Calculations on Nowotny–Juza CdLiP with GW (G0W0 from PBEsol) yield a calculated min. direct gap of 1.189 eV. Experimentally, it has a band gap of 1.3 eV (half-Heusler).
Calculations on yttrium oxytelluride in I4/mmm with DFT-r2SCAN yield a harmonic mean of the directional hole effective masses of 0.434 m₀.
Calculations on TlGaSTe in Fmmm with SevenNet-0 (machine-learned potential) yield a softest optical mode frequency at q = 0 (negative if unstable) of -99.36 1/cm.
With mBJ, we obtain for Cu4CdMgSi2Se8 in Pm a calculated min. direct gap of 1.391 eV.
With DFT-PBEsol, we obtain for GeSc4Te7 in P-3m1 a calculated VBM–CBM gap of 0.38 eV.
With DFT-PBE, we obtain for Zn5Hg2MgTe8 in P3m1 (remark: doubtful: the gap is so narrow that the bands may be inverted) a me* of 0.04 m₀.
Calculations on ZnCdSe2 in P-4m2 with DFT-PBE yield a calculated min. direct gap of 0.653 eV. Experimentally, ZnCdSe2 (alloy, F-43m) has a band gap of 2.1 eV (experimental value quoted from Adachi's 2009 compilation).
With DFT-r2SCAN, we obtain for SnZrSr2O6 in P4/mbm (remark: doubtful: it includes the strain energy of another functional's geometry) a total energy with respect to the I4/m-ordered phase of 9.929 meV/atom.
Calculations on AlGaSb2 in P-4m2 with r²SCAN+rVV10 yield a θD from elastic constants of 281.5 K.
Calculations on ScGe2TaO6 in Fm-3m with DFT-PBE yield a formation energy from the elements of -1.99 eV/atom.
Calculations on arsenous iodide in R-3 (+1.6% [1-100] uniaxial strain) with r²SCAN+D3(BJ) yield a cell length c of 20.65 Å, a density of 4.842 g/cm3 and a mean lateral strain ε_lat of -0.157 %. In the lab, unstrained AsI3 (hexagonal, R-3) shows a density of 4.73 g/cm³ (298 K). In the lab, unstrained AsI3 (rhombohedral molecular, R-3) shows a = 7.208, c = 21.415 Å (300 K, hexagonal setting, synchrotron powder XRD).
Calculations on Ge2BiSb3Te8 in Pm with DFT-r2SCAN yield a V/N of 31.7 Å³ per atom.
Calculations on GaSrLi3Te4 in P-43m with DFT-PBEsol (remark: without LO-TO splitting) yield a highest Γ-point phonon frequency of 373 1/cm.
Calculations on Li7TaO6 in R3 (+1.5% biaxial strain in the (0001) plane, other dimensions held) with MACE-MPA-0 (machine-learned potential) yield a strain energy per atom of 2.959 meV/atom and an average of the two in-plane principal stresses (tension taken as positive) of 3.180 GPa.
With DFT-r2SCAN, we obtain for PbSc2ZnO6 in P-6m2 (remark: doubtful: it includes the strain energy of another functional's geometry) a formation energy from the elements of -2.36 eV/atom.
With SevenNet-0 (machine-learned potential), we obtain for Al4NiRhIr2 in P4mm (+0.75% equibiaxial strain in (001)) a strain energy per atom of 0.827 meV/atom and an average of the two in-plane principal stresses (tension taken as positive) of 1.378 GPa.
Calculations on Ga2AlAsSb2 in Imm2 (-2% biaxial strain in the (001) plane) with PBE0@PBE yield a calculated min. direct gap of 1.569 eV.
With DFT-PBE, we obtain for a 2D form of PtSn2S3Se3 (remark: doubtful) a me* of 1.06 m₀.
With SevenNet-l3i5 (machine-learned potential), we obtain for ZrTa2CN2 in Cm a bulk elastic modulus of 247 GPa.
With HSE06@PBE, we obtain for Mg3AsH3 in Pm-3m (at the lattice parameters of Mg3PH3) a calculated min. direct gap of 3.427 eV.
Calculations on MnPd2Co in Cm with MACE-MPA-0 (machine-learned potential) yield a softest optical mode frequency at q = 0 (negative if unstable) of 90.31 1/cm.
With rigid-ion Morse (force field), we obtain for tetragonal zirconium(IV) oxide (+1.2% equibiaxial strain in (001)) (remark: doubtful) a strain energy per atom of 7.242 meV/atom and an average of the two in-plane principal stresses (tension taken as positive) of 8.581 GPa.
Calculations on GeSn3O4 in P4mm with HSE06@PBE yield a calculated min. direct gap of 2.339 eV.
With DFT-r2SCAN, we obtain for GaIn3N4 in Pm a V/N of 14.5 Å³ per atom.
With DFT-PBE, we obtain for L10 ZnPd in P4/mmm (-0.8% [001] uniaxial strain) a density of electronic states g(E) within roughly 0.2 eV on either side of the Fermi level of 0.215 states/eV per atom and a Fermi velocity averaged over the Fermi surface of 11.54 10⁵ m/s.
With DFT-PBEsol, we obtain for GaIrCu2 in Fm-3m (under 15 GPa pressure) a lattice parameter a of 5.779 Å, a density of 13.39 g/cm3, an average distance from each atom to its closest neighbor of 2.502 Å, a d_min(Ir–first shell) of 2.502 Å, a distance from iridium to the furthest atom in its first coordination sphere of 2.502 Å and a change in cell volume of -6.156 %.
With DFT-PBE, we obtain for Ruddlesden-Popper Ba2SnO4 in I4/mmm (-3.6% biaxial strain in the (001) plane, other dimensions held) (remark: without LO-TO splitting) a highest Γ-point phonon frequency of 697 1/cm.
Calculations on ZrTaN2 in P3m1 with DFT-r2SCAN yield a density of electronic states g(E) within roughly 0.2 eV on either side of the Fermi level of 0.682 states/eV per atom and a Fermi velocity averaged over the Fermi surface of 2.997 10⁵ m/s.
Calculations on AlScY2N4 in P2/m with RPBE yield a θD from elastic constants of 646.1 K.
Calculations on InCo4Fe2Si in R-3m with DFT-PBE yield a magnetic moment per atom of 1.34 μB per atom.
Calculations on PbSnTe2 in R-3m with DFT (LDA) (remark: without LO-TO splitting) yield a highest Γ-point phonon frequency of 112 1/cm. In experiments on Pb0.5Sn0.5Te (alloy, cubic rocksalt, Fm-3m), the highest zone-centre phonon is 41.13 cm⁻¹ (300 K, inelastic neutron scattering).
With DFT-PBEsol, we obtain for WV2C3 in P-62c a V/N of 9.5 Å³ per atom.